First-principles data

VOCl [Pmmn], sheet, 1 layer | r2SCAN+D3(BJ) | formation energy: -2.19 eV per atom
trigonal titanium sulfide TiS2 [P-3m1, trigonal], two-dimensional crystal, 1 layer | LDA (remark: doubtful: it includes the strain energy of another functional's geometry) | formation energy: -1.39 eV per atom
Zr2Br5Cl3 [P1] | PET-MAD-S 1.6+D3(BJ) (machine-learned potential) | formation energy: -1.95 eV per atom
α-Si3N4 [P31c] | GGA-PBEsol (remark: doubtful: it includes the strain energy of another functional's geometry) | formation energy: -1.26 eV per atom [lab value: formation enthalpy -828.7 kJ/mol (powder, 298.15 K, fluorine combustion calorimetry)]
orthorhombic bismuth tantalum oxide BiTaO4 [Pmn21, orthorhombic] | TPSS (remark: doubtful: it includes the strain energy of another functional's geometry) | formation energy: -2.07 eV per atom
monoclinic Co-Ir-Ag-Cu compound Co8IrAg2Cu [Pm, monoclinic] | SevenNet-l3i5 (machine-learned potential) | formation energy: 0.16 eV per atom
monoclinic yttrium titanium nickel oxide Y2TiNiO6 [P21/c, monoclinic] | RPBE (remark: doubtful: it includes the strain energy of another functional's geometry) | formation energy: -2.70 eV per atom
NbP [I41md] | GGA-PBE | formation energy: -1.05 eV per atom
rhombohedral InSSbTe2 [R3m, rhombohedral], two-dimensional crystal, 1 layer | PET-OMat-S+D3(BJ) (machine-learned potential) | formation energy: -0.15 eV per atom
tetragonal V-Rh-Sn compound VRh2Sn [I4/mmm, tetragonal] | PET-OMat-S (machine-learned potential) | formation energy: -0.40 eV per atom
BaSrAg4O4 [I-4m2] | MACE-MPA-0 (machine-learned potential) | formation energy: -1.24 eV per atom
monoclinic Rh-Co-Ru compound Rh3Co4Ru5 [C2, monoclinic] | GGA-PBE (remark: doubtful: it includes the strain energy of another functional's geometry) | formation energy: 0.10 eV per atom
trigonal C2NNbZr2 [P-3m1, trigonal] | GGA-PBE (remark: doubtful: it includes the strain energy of another functional's geometry) | formation energy: -1.14 eV per atom
orthorhombic Y-Ni-Pt compound YNi2Pt3 [Cmmm, orthorhombic] | LDA | formation energy: -0.62 eV per atom
Si2SnGe [P21/m] | GGA-PBE (remark: doubtful: it includes the strain energy of another functional's geometry) | formation energy: 0.11 eV per atom
monoclinic nickel palladium silicide Ni3PdSi4 [Pm, monoclinic] | MACE-MPA-0 (machine-learned potential) | formation energy: -0.50 eV per atom